Computed values

Crystal & Space group & System & Theory & Remark & Result & expt. \\
\hline
rocksalt NaBr (110) surface & Fm-3m & 6.4 Å film & HSE06 & - & calculated bandgap 4.52 eV & bulk NaBr (Fm-3m): band gap 7.7 eV (single crystal) \\
HgTe (110) surface & F-43m & 11.5 Å film & r2SCAN+D3(BJ) & - & calculated bandgap 0.72 eV & bulk HgTe (F-43m): band gap 0.0 eV (300 K) \\
NiAl & Pmmn & (001) surface, 5.1 Å film & EAM (force field) & - & γ$_{surf}$ 1.71 J m⁻² & - \\
Th$_{2}$Se$_{3}$S$_{3}$ & Pm & - & MACE-MPA-0+D3(BJ) (machine-learned potential) & - & heat of formation -1.50 eV/atom & - \\
GaAlSb$_{2}$ (010) surface & Cm & 5.6 Å film & PBE & - & WF 4.37 eV & - \\
In$_{3}$P$_{2}$As & Pmm2 & Sn dopant on a P site (Sn$_{P}$) (site 3 of 3), 1 in 8 & LDA & doubtful: the moment doesn't fit the electron count, so bands are partly filled on this k-mesh & total magnetization of the cell 0.664 μ_B; maximum site-projected spin moment 0.084 μ_B & - \\
Cd$_{2}$SiO$_{4}$ (010) surface & Pbam & 14.6 Å film & r2SCAN & - & E$_{vac}$ − E$_{CBM}$ 4.19 eV & - \\
Ge3SSeTe & #8 & (0 1 0) surface plane, 7.9 Å thick film & HSE06@PBE & - & calculated bandgap 1.25 eV & - \\
body-centered cubic Mo & - & substitutional W dopant (W$_{Mo}$), 1 in 32 & LAK & - & mean density of states in a window of roughly ±0.4 eV centred on E$_{F}$ 0.564 states/eV per atom & - \\
KF & - & (110) film, about 11 Å thick, with Ag for the outermost K & PBEsol & - & average distance from each atom to its closest neighbor 2.473 angstrom; out-of-plane distance between the outermost atoms 8.903 angstrom; nearest-neighbor distance between a substituted site and the rest of the film 2.359 angstrom & - \\
SrS & - & (001) surface slab, about 12 Å thick, with Ba for the outermost Sr & PBEsol & - & ionization potential 3.35 eV & - \\
Ga4AlP5 & Imm2 & - & HSE06@PBE & - & calculated min. direct gap 2.387 eV & - \\
ZrTiN2 & P-6m2 & (11-20) surface, 4.6 Å film & PBEsol & - & WF 3.52 eV & - \\
CdZnCl4 & P2/m & - & PBE+D3(BJ) & - & modulus of rigidity (Hill average) 10.94 GPa; Hill-averaged Young's modulus 28.25 GPa & - \\
CoNiSi$_{2}$ (100) surface & P2$_{1}$ & 8.8 Å film & MACE-MPA-0 (machine-learned potential) & - & γ$_{surf}$ 1.99 J m⁻² & - \\
VCoSi & Pnma & - & PBEsol & - & mean atomic volume 11.7 Å3/atom & volume 12.23 Å³/atom (293 K, diffraction) \\
CuPt-ordered In$_{2}$AsSb & R3m & Sn dopant on a Sb site (Sn$_{Sb}$), 1 in 7 & PBEsol & - & a 4.437 angstrom; c 22.05 angstrom; average nearest-neighbor distance at the 4-coordinate dopant site 2.753 angstrom; per-atom volume change ΔV/V$_{0}$ -0.137 % & - \\
PbSnS$_{2}$ (010) surface & Amm2 & 6.2 Å film & PBEsol & - & E$_{vac}$ − E$_{CBM}$ 4.08 eV & - \\
Ti$_{2}$TaPd$_{3}$SiGe$_{2}$ & Pm & - & SevenNet-0 (machine-learned potential) & - & transverse acoustic velocity v$_{T}$ in polycrystalline form 1.810 km/s; Debye temperature from elastic constants 243.7 K & - \\
spinel ZnGa$_{2}$O$_{4}$ & Fd-3m & - & PBEsol & - & mean atomic volume 10.4 Å3/atom & - \\
orthorhombic Cu$_{2}$GeSe$_{3}$ (100) surface & - & 6.0 Å film & PBEsol & - & WF 5.15 eV & - \\
HfCl$_{4}$ & P-1 & neutral Cl vacancy defect (Vac$_{Cl}$) (2-fold site), 30-atom cell & HSE06@PBE & - & calculated largest eigenvalue gap in the neighborhood of the Fermi level 3.122 eV; calculated energy gap between occupied and unoccupied states 1.878 eV; total magnetization of the cell 1 μ_B; maximum site-projected spin moment 0.252 μ_B & - \\
In2AgSn & P4/mmm & (110) surface, 4.7 Å film & PBE & - & mean density of states in a window of roughly ±0.2 eV centred on E$_{F}$ 0.598 states/eV per atom & - \\
Nb2Cr2CN & P21/m & (010) surface, 7.6 Å film & r2SCAN+rVV10 & doubtful & WF 4.03 eV & - \\